Crystal; Symmetry; Case; Theory; Remark; Result; expt.
MnTe; Fm-3m; -; CHGNet 0.3.0 (machine-learned potential); -; V/N 23.7 A^3/atom; MnTe (P63/mmc): volume = 26.62 Å³/atom (diffraction)
rhombohedral Li4 O8 Rh3 Ta1; R-3m; -; vdW-DF2; -; "DOS within ~0.4 eV of E_F 0.254 states/eV per atom; spin polarisation in the vicinity of the Fermi level 79.72 %; largest atomic spin magnetic moment 0.520 μB"; -
orthorhombic Ba1 Cu3 O4; Cmmm; -; PBE+D3; -; DOS within ~0.2 eV of E_F 0.371 states/eV per atom; -
rhombohedral Al2 N1 P1; R3m; uniaxial [1-100] strain of +1%; PET-MAD-S 1.6 (machine-learned potential); -; V/N 15.0 A^3/atom; -
SiGe2P4; P21/m; -; DFT (PBE); -; V/N 23.3 A^3/atom; -
trigonal ordered WSe0.5Te1.5; P3m1; -; rev-vdW-DF2; -; "ρ 9.502 g cm⁻³; average distance from each atom to its closest neighbor 2.677 angstrom; a 3.476 angstrom; lattice parameter c 13.86 angstrom; average distance from the W site to its 6 nearest neighbors 2.691 angstrom"; -
orthorhombic B1 Fe1; Pnma; uniaxial [010] strain of +1.2%; WC; -; "DOS within ~0.2 eV of E_F 0.796 states/eV per atom; spin polarisation in the vicinity of the Fermi level -78.26 %; largest atomic spin magnetic moment 1.162 μB"; unstrained B1 Fe1 (Pnma): ordered moment = 1.1 μB (for Fe, 4 K, magnetisation)
Al2 Ga1 In3 Se6; -; 2D form, uniaxial strain of +1.5% parallel to the shortest primitive vector; DFT-LDA; doubtful; CBM depth below vacuum 4.84 eV; -
10H-ZnS; -; pressure: 1.5 GPa; PBEsol+D3(BJ); -; directional harmonic mean hole mass ⟨1/m_h*⟩⁻¹ 0.403 m_e; ZnS (phase not stated) at ambient pressure: hole mass = 0.59 m_e
trigonal Al1 Ga1 In1 P3; P3m1; biaxially strained by -1% in the (0001) plane; DFT (PBE); -; computed smallest valence-to-conduction band gap at the same k-point 1.061 eV; -
orthorhombic Mo1 Re1 S2 Te2; Imm2; biaxially strained by -1.5% in the (001) plane; DFT (PBE); -; "DOS within ~0.4 eV of E_F 0.384 states/eV per atom; strain energy per atom 3.007 meV per atom; mean biaxial stress (tension positive) -1.437 GPa"; -
orthorhombic Pb1 Sn1; F222; +1% (100) biaxial strain, out-of-plane dimension fixed; DFT-LDA; -; DOS within ~0.2 eV of E_F 0.541 states/eV per atom; -